Computed values

GaS (R-3m) / optB88-vdW / computed band gap: 1.2 eV; vs expt.: GaS (3-layer polytype, R-3m): band gap = 2.55 eV (film, room-temperature photoluminescence)
TlBS<sub>2</sub> (R-3m), (01-15) slab / r²SCAN+rVV10 / E<sub>surf</sub>: 0.3 J/m^2